Simulation summary

PET-MAD-S 1.6 (machine-learned potential) run on trigonal Al2GaSiSr in P-3m1 (remark: without LO-TO splitting) finished: top optical phonon = 353 cm-1
r²SCAN run on tetragonal CuS in P42/mmc (remark: without LO-TO splitting) finished: top optical phonon = 344 cm-1; vs expt.: CuS (P63/mmc): highest zone-centre phonon 475 cm⁻¹ (film, Raman spectroscopy)